DFT results

With rSCAN, we obtain for the point defect Y_Zr in hexagonal ZrTe2 [P6_3mc] (12.5% Y) a density of electronic states g(E) within roughly 0.4 eV on either side of the Fermi level of 0.228 states/eV per atom.
Calculations on the neutral point defect V_Cd (site 3 of 3) in monoclinic Cd3ZnS4 [Cc] (32-atom cell, from the pure elements) with DFT-PBEsol (remark: doubtful) yield a defect formation enthalpy ΔH_f of 3.95 eV.
Calculations on tetragonal Mn3Ni [I4/mmm] with DFT-PBEsol (remark: doubtful) yield a single-crystal elastic constant C12 of 160.7 GPa, a single-crystal elastic constant C13 of 131.5 GPa, a single-crystal elastic constant C33 of 301.9 GPa, a single-crystal elastic constant C44 of 188.7 GPa, a largest single-site spin moment (m_max) of 1.424 μ_B and a Poisson's ratio (Voigt–Reuss–Hill average) of 0.214.
Calculations on the point defect Al_Ge (site 1 of 2) in monoclinic ZrTiGe2O8 [P2] (1 in 4) with DFT-PBEsol yield an energy of substitution of -1.46 eV.
With DFT-PBEsol, we obtain for tetragonal Sc3RuAg2 [P4/mmm] a frequency of the lowest Γ-point optical mode (negative values denote imaginary frequencies) of 77.51 1/cm.
Calculations on a (110)-oriented surface of MnP-type VS (8.3 Å film) with DFT (LDA) yield a density of electronic states g(E) within roughly 0.2 eV on either side of the Fermi level of 0.829 states/eV per atom.
With r2SCAN+SOC, we obtain for Ga substituting for Ti in CaTi2O4 [Cmcm] (1 in 12) a density of electronic states g(E) within roughly 0.4 eV on either side of the Fermi level of 0.392 states/eV per atom.
Calculations on a (11-20)-oriented surface of hexagonal LaIrZn [P-6m2] (4.3 Å film) with r2SCAN+D3(BJ)-ATM+SOC yield a surface energy of 1.07 J/m^2.
Calculations on a (10-10)-oriented surface of trigonal MgPd3Cu2 [P-3m1] (11.1 Å film) with r2SCAN+SOC (remark: doubtful: it includes the strain energy of another functional's geometry) yield a surface energy of 1.73 J/m^2.
Calculations on the (11-20) surface of AlGeO3 [P-31m] (9.7 Å film) with DFT-HSE06 yield a conduction band minimum below the vacuum level of 4.61 eV.
With DFT-PBEsol, we obtain for SrAg2Te2 [C2/c] (remark: without LO-TO splitting) a highest-frequency Γ mode without LO–TO splitting of 182 1/cm.
With DFT-HSE06, we obtain for MgSn3PbSe5 [Cm] an alloy formation enthalpy from the C2/m parent compounds MgPb4Se5 and MgSn4Se5 of 1.233 meV per atom.
With HSEsol, we obtain for a (100)-oriented surface of monoclinic In2AsSb [C2/m] (13.5 Å film) a computed VBM–CBM gap of 0.00 eV. Experimentally, InAs0.50Sb0.50 (alloy, zinc blende, F-43m) has a band gap of 0.11 eV (film, 5 K, magneto-infrared transmission).
Calculations on monoclinic Ge2BiSb3Te8 [Pm] with optB88-vdW (remark: doubtful: it includes the strain energy of another functional's geometry) yield an alloy formation enthalpy from the R-3m parent compounds GeBi2Te4 and GeSb2Te4 of 0.064 meV per atom.
Calculations on the (11-20) surface of ZrAuCu [P-6m2] (13.4 Å film) with DFT-r2SCAN yield a surface energy of 1.94 J/m^2.
With DFT-PBEsol, we obtain for a (100)-oriented surface of orthorhombic H2MnOCl2 [Pnma] (8.9 Å film) a net magnetic moment μ of 0.83 μB per atom.
Calculations on tetragonal TiRh8 [I4/mmm] with DFT-r2SCAN yield a density of electronic states g(E) within roughly 0.2 eV on either side of the Fermi level of 1.166 states/eV per atom.
With r2SCAN+D3(BJ), we obtain for monoclinic Pt2SSe3 [P2_1/m] a cell volume per atom of 20.6 Å³ per atom.
With BLYP+D3, we obtain for the neutral point defect V_Mg (site 1 of 2) in orthorhombic Mg3CdZn2O6 [C222] (48-atom cell) a total magnetic moment per cell of 2 μ_B and a largest single-site spin moment (m_max) of 0.386 μ_B.
Calculations on a neutral H interstitial in InAl4PAs4 [Imm2] (50-atom cell) with DFT-r2SCAN yield a max. displacement of host atoms of 0.688 Å.
With DFT-r2SCAN, we obtain for tetragonal Hf5TiC6 [P4/mmm] a density of electronic states g(E) within roughly 0.4 eV on either side of the Fermi level of 0.129 states/eV per atom.
Calculations on monoclinic NbWSe4 [Pm] with r2SCAN+D3(BJ) yield a cell volume per atom of 21.1 Å³ per atom.
With DFT-r2SCAN, we obtain for the point defect Zn_Al in orthorhombic CaAl2Se4 [Cccm] (1 in 12) an energy of substitution of 2.19 eV.
With DFT-HSE06, we obtain for a (101)-oriented surface of tetragonal MoCuAl4 [P4/mmm] (16.9 Å film) a density of electronic states g(E) within roughly 0.2 eV on either side of the Fermi level of 0.455 states/eV per atom.